DFT results

crystal; space group; case; method; remark; result; observed
TlTi3N; Pm-3m, no. 221; neutral Tl vacancy defect, 35-atom cell, from the pure elements; SevenNet-l3i5 (machine-learned potential); -; formation energy 1.40 eV; -
ordered Ge0.5Si0.5O2; Cmmm, no. 65; (010)-oriented surface, 6.2 Å film; HSEsol; -; electron affinity (EA) 5.35 eV; -
wurtzite GaSb; P63mc; -; GGA-PBEsol; doubtful: the gap is so narrow that the bands may be crossed or inverted; calculated minimum direct energy gap 0.075 eV; GaSb (P63mc): band gap = 0.84 eV (nanostructure, monochromated valence EELS onset)
ordered Hf0.5Ti0.5O2; P21212, no. 18; neutral O vacancy defect (next to 2 Hf and 1 Ti), 24-atom cell, from the pure elements; GGA-PBE; doubtful: it includes the strain energy of another functional's geometry; formation energy 6.01 eV; -
ordered In0.8Ga0.2Sb; Imm2, no. 44; -; GGA-PBEsol; -; bulk elastic modulus 45 GPa; -
Al5GaN6; Cm, no. 8; neutral interstitial Al, 36-atom cell; PW91; -; "net spin magnetization integrated over the cell 1 Bohr magnetons; maximum local spin moment 0.251 Bohr magnetons"; -
PbSiGe2; P-4m2, no. 115; -; GGA-PBEsol; -; "unit cell dimension a 4.149 Å; lattice parameter c 6.007 Å"; -
Cd3SeTe2; Imm2, no. 44; (100)-oriented surface, 9.0 Å film; GGA-PBE; -; IP 5.38 eV; -